{"formula": "RbSrRhF6", "sg": "P312", "xc": "r²SCAN", "formation enthalpy [eV/atom]": -2.82}
{"formula": "titanium tritelluride", "sg": "P21/m", "xc": "r²SCAN", "density of electronic states g(E) within roughly 0.4 eV on either side of the Fermi level [states/eV per atom]": 0.335}
{"formula": "IrPdHf2", "sg": "Fm-3m", "xc": "r2SCAN+rVV10", "density of electronic states g(E) within roughly 0.2 eV on either side of the Fermi level [states/eV per atom]": 0.719, "mean Fermi velocity ⟨v_F⟩ [10⁵ m/s]": 5.018}
{"formula": "Ir2Ag5", "sg": "C2/m", "xc": "PET-OMat-S (machine-learned potential)", "volume per atom [Å³ per atom]": 17.1}
{"formula": "ordered KAl0.5Ga0.5Te2", "sg": "I-42m", "xc": "LDA", "C13 [GPa]": 11.42, "C33 [GPa]": 70.23, "C44 [GPa]": 15.18, "Poisson's ratio (Voigt–Reuss–Hill average)": 0.237, "longitudinal acoustic velocity (polycrystalline average) [km/s]": 3.131, "transverse acoustic velocity v_T in polycrystalline form [km/s]": 1.837}
{"formula": "LuGaB2O6", "sg": "R-3", "xc": "r²SCAN", "volume per atom [Å³ per atom]": 9.9}
{"formula": "GePb5C2", "sg": "Pmm2", "xc": "PET-MAD-S 1.6 (machine-learned potential)", "remark": "without LO-TO splitting", "ω_max(Γ) [cm-1]": 511}
{"formula": "TaV2MoO6", "sg": "R3", "xc": "optB88-vdW+U", "remark": "doubtful: the run may have ended in a false, metastable or unconverged electronic or spin state", "maximum local spin moment [Bohr magnetons]": 2.457}
{"formula": "ordered Al0.4In0.4Ga0.2N", "sg": "R-3m", "xc": "r²SCAN", "theoretical density [g/cm^3]": 6.883, "average distance from each atom to its closest neighbor [angstrom]": 2.143, "lattice parameter a [angstrom]": 3.057, "c-axis length [angstrom]": 37.85, "average distance from the Al site to its 6 nearest neighbors [angstrom]": 2.091}
{"formula": "tetragonal barium metaplumbate", "sg": "I4/mcm", "measured": "BaPbO3 (C2/m): volume 15.47 Å³/atom (diffraction)", "xc": "r²SCAN", "volume per atom [Å³ per atom]": 15.8}
{"formula": "ZnAl3", "sg": "P-6m2", "xc": "LDA", "volume per atom [Å³ per atom]": 15.5}
{"formula": "CaIrSn", "sg": "P4/nmm", "case": "4.5 GPa", "xc": "HSE", "calculated energy band gap [eV]": 0.00}
{"formula": "Fr2MoCuI6", "sg": "Fm-3m", "case": "0.5 GPa", "xc": "PBEsol+U", "remark": "not the ground state", "volume per atom [Å³ per atom]": 35.3}
{"formula": "TiCu2Co2", "sg": "I4/mmm", "xc": "r²SCAN", "density of electronic states g(E) within roughly 0.2 eV on either side of the Fermi level [states/eV per atom]": 0.583, "spin polarization near the Fermi level [%]": 1.77, "maximum local spin moment [Bohr magnetons]": 1.889}
{"formula": "HgMgSe2", "sg": "Pmc21", "xc": "HSE", "lattice parameter a [angstrom]": 4.308, "unit-cell parameter b [angstrom]": 7.390, "c-axis length [angstrom]": 7.005, "theoretical density [g/cm^3]": 5.701, "average distance from each atom to its closest neighbor [angstrom]": 2.603, "minimum distance from Hg to its nearest neighbors [angstrom]": 2.671}
{"formula": "chalcopyrite CuBS2", "case": "(100) in-plane biaxial strain of +1.5%", "xc": "GGA-PBEsol", "minimum optical phonon frequency ω_min at the Γ point (imaginary modes negative) [cm-1]": 101.6, "ε_∞ (isotropic average)": 8.674, "isotropically averaged refractive index n(λ → ∞)": 2.945}